Simulation summary

Calculations on NaCl-type calcium telluride with revPBE yield a mean electronic relative permittivity of 6.389, a long-wavelength refractive index (mean over directions) of 2.528 and a birefringence (extraordinary less ordinary index) of 0.000. Calculations on Sn3Ge3Si2 (space group P3m1) with DFT (LDA) yield an energy of formation of 0.10 eV per atom. Calculations on ZrTaSi4 (space group C2/m) with WC yield a density of states within about 0.4 eV of the Fermi level of 0.402 states/eV per atom. With SevenNet-0 (machine-learned potential), we obtain for Nd2PdO4 (space group I4/mmm, No. 139) a lowest optical phonon at the zone centre (negative if imaginary) of -192.0 cm⁻¹. Calculations on Mg3Cd3Zn2S8 (space group C2/m, No. 12) (at 6 GPa) with DFT-PBE yield a hole mass (harmonic mean over directions) of 0.521 m_e. Calculations on Co3Pt2Cu3 (space group P4mm, No. 99) (-2% biaxial strain in the (001) plane) with DFT-PBEsol yield a volume of 11.9 Å³ per atom. With mBJ, we obtain for GaAl2B2As5 (space group Imm2, No. 44) (-3% uniaxial strain along [100]) a hole mass (harmonic mean over directions) of 0.297 m_e. With DFT-PBE, we obtain for AuTe2I (space group Pmma, No. 51) (+1.5% uniaxial strain along [001], other dimensions held) a calculated band gap of 0.00 eV. Calculations on Cs2HgF4 (space group I4/mmm) with PBE0@PBE yield a calculated band gap of 4.65 eV. With DFT-r2SCAN, we obtain for GaAlNP (space group P3m1, No. 156) (+1.6% biaxial strain in the (0001) plane) (remark: without LO-TO splitting) a top optical phonon of 717 cm⁻¹. Calculations on ordered Sn0.5Ge0.5S2 (space group P2/m, No. 10) with DFT (LDA) yield a volume of 20.0 Å³ per atom. Experimentally, IrSi (Pnma) has a formation enthalpy of -134 kJ/mol (298 K). Calculations on iridium monosilicide (space group P2_13, No. 198) with revPBE (remark: doubtful: it includes the strain energy of another functional's geometry) yield an energy of formation of -0.54 eV per atom. Calculations on vacancy-ordered double perovskite Cs2PdI6 with MACE-MPA-0 (machine-learned potential) (remark: without LO-TO splitting) yield a top optical phonon of 183 cm⁻¹. With SCC-DFTB (tight binding), we obtain for silicon-III an energy relative to the lonsdaleite structure of 192.7 meV/atom. Calculations on copper dialuminide (space group I4/mmm, No. 139) with MACE-MPA-0 (machine-learned potential) yield a lowest optical phonon at the zone centre (negative if imaginary) of 139.4 cm⁻¹. With DFT-PBE, we obtain for Pd3Rh (space group Pm-3m, No. 221) a bulk modulus of 188 GPa. Calculations on demicheleite-(Cl) (bismuth sulfide chloride) (space group Pnma, No. 62) (+1% biaxial strain in the (001) plane, other dimensions held) with r²SCAN+D3(BJ) yield a mean electron mass of 0.68 electron masses. Measurements on Sb2S1.5Se1.5 (alloy, Pnma) find a band gap of 1.33 eV (nanostructure, optical absorption). With r²SCAN+D3(BJ), we obtain for ordered Sb2S1.5Se1.5 (space group P2/m, No. 10) (on the lattice of In4S3Se3) (remark: doubtful: the gap is so narrow that the bands may be crossed or inverted) a calculated smallest direct gap of 0.052 eV. With DFT-r2SCAN, we obtain for Ta2W3VC6 (space group Cm, No. 8) (-2% biaxial strain in the (010) plane) a density of states within about 0.4 eV of the Fermi level of 0.496 states/eV per atom, an energy relative to the unstrained cell of 21.25 meV/atom and a mean in-plane stress, positive in tension of -16.31 GPa. As measured, CdS (F-43m) has a highest zone-centre phonon of 246 cm⁻¹ (film, 4.1 nm, 100 K, in situ resonant Raman). Calculations on cadmium(II) sulfide (space group P3m1, No. 156) with DFT-PBE (remark: without LO-TO splitting) yield a top optical phonon of 281 cm⁻¹. With PBE+D3(BJ), we obtain for nevskite (BiSe) (space group P-3m1) (+1% biaxial strain in the (0001) plane) a strain normal to the (0001) plane of -1.181 %. With RPBE, we obtain for magnesium germanium nitride (space group P2_1/c, No. 14) a mean electron mass of 0.24 electron masses. With DFT-PBE, we obtain for FeCo7 (space group Cmm2) (+2% uniaxial strain along [010], other dimensions held) a mean distance to the nearest neighbour of 2.485 Å, a shortest distance from Co to its first shell of neighbours of 2.484 Å and a longest distance from Co to its first shell of neighbours of 2.564 Å. With DFT-PBEsol, we obtain for Ge2Si (space group Pmn2_1, No. 31) (-4.5% uniaxial strain along [001]) a calculated band gap of 0.00 eV.